Simulation summary

Ga3AlSb4 (Fmm2) by SevenNet-l3i5 (machine-learned potential) -> volume per atom 29.7 A^3/atom
nickel silver tin antimonide NiAgSnSb (Pmn2₁) by GGA-PBE -> mean density of states in a window of roughly ±0.2 eV centred on E_F 0.527 states/eV per atom
Cd₃Zn₃S₄Se₂ (P3m1) by Stillinger-Weber (force field) -> volume per atom 23.2 A^3/atom
scandium gallium nitride Sc₂GaN₃ (P3̄m1), biaxially strained by -1% in the (0001) plane by GGA-PBEsol -> a-axis length 3.093 Å, c 7.527 Å, theoretical density 5.370 g/cm3, average nearest-neighbour interatomic distance 2.171 Å, minimum first-shell distance around N 2.143 Å, longest N–X distance (X = first-shell neighbor) 2.212 Å
hexagonal perovskite cesium magnesium chloride, biaxially strained by -0.5% in the (0001) plane by GGA-PBE -> calculated electronic band gap 5.14 eV [observed: unstrained CsMgCl3 (P63/mmc): band gap = 8.5 eV]
barium carbide Ba₂C (R3̄m) by r²SCAN+D3(BJ) -> theoretical density 4.435 g/cm3, average nearest-neighbour interatomic distance 2.819 Å, a-axis length 4.123 Å, c 21.87 Å, mean distance d_avg of the 6 nearest atoms from the C site 2.819 Å
KSn₂AsBr₂ (P6̄m2) by GGA-PBE -> calculated electronic band gap 0.00 eV
Ni₄GeSi (P6̄m2) by GGA-PBEsol -> volume per atom 11.0 A^3/atom
barium lanthanum niobium oxide Ba₂LaNbO₆ (C2/m) by GGA-PBEsol -> shear modulus (VRH average) 41.54 GPa, modulus of elasticity (Hill average) 112.6 GPa, polycrystalline Poisson's ratio ν (Hill average) 0.356, polycrystalline longitudinal sound velocity 5.437 km/s, isotropic aggregate V_S 2.572 km/s
tungsten molybdenum carbide WMoC₂ (Pmm2) by r²SCAN -> mean density of states in a window of roughly ±0.2 eV centred on E_F 0.173 states/eV per atom, average band velocity magnitude at E_F 5.041 10⁵ m/s
Hg2STe (P63mc) by Stillinger-Weber (force field) (remark: without LO-TO splitting) -> maximum zone-center phonon frequency (no LO-TO splitting) 329 cm⁻¹
CuBiTe2 (R3m) by GGA-PBEsol -> mean density of states in a window of roughly ±0.2 eV centred on E_F 0.327 states/eV per atom